formula	space group	case	experimental value	method	remark	result
Al1 B5 N5 P1	No. 187	-	-	r2SCAN0	-	calculated smallest direct gap 2.668 eV
Al1 Ga2 N3	No. 156	-	Al1 Ga2 N3 (alloy, P63mc): band gap 4.09 eV (film, photoluminescence peak)	PBE0	-	calculated smallest direct gap 4.520 eV
Cd1 Hg3 Mg4 S2 Se6	No. 8	+1% [010] uniaxial strain	-	r²SCAN	-	calculated smallest direct gap 0.672 eV
Ba2 Cd1 S3	No. 62	[100], [001] shear strain component = +3.6%	-	PBEsol+D3(BJ)	-	calculated smallest direct gap 1.955 eV
Al2 As3 In2 P1	No. 35	biaxial ε$_∥$ = +1.5%, (001) plane	-	HSE06	-	calculated smallest direct gap 1.638 eV; energy relative to the unstrained cell 3.496 meV/atom; mean in-plane stress, positive in tension 1.490 GPa
In4BP5	R3m	on the lattice of Ga4BP5	-	HSE06	doubtful	calculated smallest direct gap 0.527 eV
F4 Si1	No. 15	-	-	M11	-	calculated smallest direct gap 16.33 eV
P4 Sn3	No. 215	-	-	r²SCAN	-	calculated smallest direct gap 1.176 eV
Mg1 Te1	No. 216	biaxial ε$_∥$ = +0.5%, (110) plane	unstrained Mg1 Te1 (F-43m): band gap 3.5 eV (quoted in the Experimental column of Table 1)	MS2	-	calculated smallest direct gap 3.117 eV
Al1 S1 Sb1 Si1	No. 156	-	-	sX-LDA	-	calculated smallest direct gap 1.042 eV
C4H12Al2B12Cl12	P21/c	at 1 GPa	-	LDA	-	calculated smallest direct gap 3.114 eV
Br	P21/c	-	-	HSE06+D3(BJ)	-	calculated smallest direct gap 2.314 eV
Ag2 Ga1 In1 Te4	No. 121	-	AgGa0.5In0.5Te2 (alloy, I-42d): band gap 1.16 eV (film, 295 K, optical absorption edge)	B1WC	-	calculated smallest direct gap 0.667 eV
Ba1 Mg2 O7 Si2	No. 15	+2% uniaxial deformation along [100], cell otherwise fixed	-	HSE06	-	calculated smallest direct gap 6.455 eV; hole mass (harmonic mean over directions) 4.947 m_e
Ag1 Bi2 Cu1 O4	No. 1	-	-	PBEsol	doubtful: the gap is so narrow that the bands may be crossed or inverted	calculated smallest direct gap 0.936 eV
BeAg2SiTeSe3	P1	-	-	HSE06	-	calculated smallest direct gap 2.182 eV